## Ta₂ZrN (P4/nmm)
DFT-r2SCAN results
cell volume per atom: 15 A^3/atom

## GaTbI (P3̄m1)
r2SCAN+D4 results
compression modulus: 31 GPa

## Cu₂Li₅Si₂(0001) slab (P3̄m1)
DFT-r2SCAN results
r2SCAN E_ads(H₂O, molecular): -0.56 eV

## In₂ZnGeN₄ (I4̄2m)
evGW0 from r2SCAN results
minimum vertical QP gap in eigenvalue-only self-consistent GW with fixed W (evGW0): 1.67 eV

## W₂SmCsO₈(311̄) slab (C2/c)
DFT-r2SCAN results
surface energy γ: 0.7 J/m²

## HgZn3Te4 (Pmn21)
QSGW with the vertex results
fundamental gap from vertex-corrected quasiparticle self-consistent GW: 2.01 eV
Eg^dir (QSGW + vertex): 2.01 eV

## SrP(112̄1) slab (P6̄2m)
DFT-r2SCAN results
remark: may be polar
surface energy γ: 0.8 J/m²

## chalcopyrite AgAlS2 (I-42d), no spin
r2SCAN+rVV10 results
cell volume per atom: 21 A^3/atom
expt.: AgAlS2 (I-42d): volume = 20.80 Å³/atom (diffraction)